Computed values

When Mo1 O8 V2 (space group Cmm2, #35) is calculated with PET-OMAD-S (machine-learned potential), the volume is 13 Å3/atom. Experiment gives it a volume of 13.18 Å³/atom (diffraction). We ran DFT-PBEsol on Li2MgCoN2 (space group R3m) (remark: not the ground state) and found that its magnetic moment is 0.3 Bohr magnetons per atom. When Ga1 Ge1 P1 Se1 (space group P3m1, #156) is calculated with DFT (LDA), the formation energy is -0.3 eV atom⁻¹. When Mn2Co3Sn (space group P-3m1) is calculated with MACE-MPA-0 (machine-learned potential), the C44 is 74.29 GPa, the νH is 0.287, the speed of sound (longitudinal, polycrystalline) is 5.685 km s⁻¹, the shear sound speed (polycrystalline) is 3.107 km s⁻¹ and the ΘD (elastic) is 439.5 K. We ran DFT-r2SCAN on Cd3Be2S3Te2 (space group I-4m2) and found that its polycrystalline shear modulus in the Voigt-Reuss-Hill approximation is 23.66 GPa, its VRH-averaged elastic modulus E is 62.74 GPa, its C11 is 96.38 GPa, its C12 is 29.51 GPa and its C13 is 49.86 GPa. When Nb1 Pd2 (space group Immm, #71) (uniaxial [100] strain of +3%) is calculated with DFT-HSE06, the calculated electronic band gap is 0.0 eV. When Co1 Pt3 Si4 Y2 (space group P-4m2, #115) is calculated with SevenNet-l3i5 (machine-learned potential), the volume is 17 Å3/atom. When Al1 Ga1 O8 Pt1 Tl6 (space group F-43m, #216) is calculated with DFT-HSE06, the calculated electronic band gap is 1.6 eV.